DFT results

When the (100) surface of HfO2 (P42/nmc) (5.3 Å film) is calculated with DFT (LDA), the theoretical E_gap is 2.5 eV. In the lab, bulk HfO2 (phase not stated) shows a band gap of 5.8 eV (approximate).
When a 2D sheet of hexagonal InS (P6₃/mmc, no. 194) (3L) is calculated with optB86b-vdW, the theoretical E_gap is 1.2 eV. When bulk InS (Pnnm) is measured, the band gap is 1.9 eV (single crystal, 300 K, optical measurements).
We ran DFT-PBEsol on the (010) surface of Ca2SnO4 (Pbam) (4.8 Å film) and found that its theoretical E_gap is 2.5 eV. Experiment gives bulk Ca2SnO4 (Pbam) a band gap of 5.05 eV.
We ran PBE+D3(BJ) on orthorhombic MgGeP₂ (Pna2₁, no. 33) and found that its theoretical E_gap is 1.4 eV. As measured, MgGeP2 (sphalerite, F-43m) has a band gap of 2.0 eV.
When monoclinic Al₄ZnCdO₈ (C2/m, no. 12) is calculated with HSE06@PBE, the theoretical E_gap is 4.1 eV.
When monoclinic Ga₄In₂P₃As₃ (Cm, no. 8) is calculated with SCAN, the theoretical E_gap is 0.8 eV.
When the (100) surface of VWMoSi6 (Fmm2) (9.1 Å film) is calculated with r2SCAN+SOC, the theoretical E_gap is 0.0 eV.
When the (112̄0) face of trigonal ZnCdBeSe₃ (P3m1, no. 156) (film thickness 4.0 Å) is calculated with HSE06@PBE, the theoretical E_gap is 3.4 eV.
When the (001) face of B20 PtAl (film thickness 9.7 Å) is calculated with DFT-PBEsol, the theoretical E_gap is 0.0 eV. Measurements on bulk PtAl (P213) find a band gap of 0 eV (a metal, no gap).
We ran hybrid DFT (HSE06) on a 2D sheet of monoclinic BiSb₃Se₃Te₃ (Cm, no. 8) (1L) and found that its theoretical E_gap is 1.2 eV.
When the (111) face of cubic SrF₂ (Fm3̄m, no. 225) (film thickness 10.1 Å) is calculated with rev-vdW-DF2, the theoretical E_gap is 6.1 eV.
When the (001) face of scheelite-type ZrSiO₄ (film thickness 5.2 Å) is calculated with DFT-PBE, the theoretical E_gap is 4.2 eV. In experiments on bulk ZrSiO4 (amorphous), the band gap is 6.0 eV.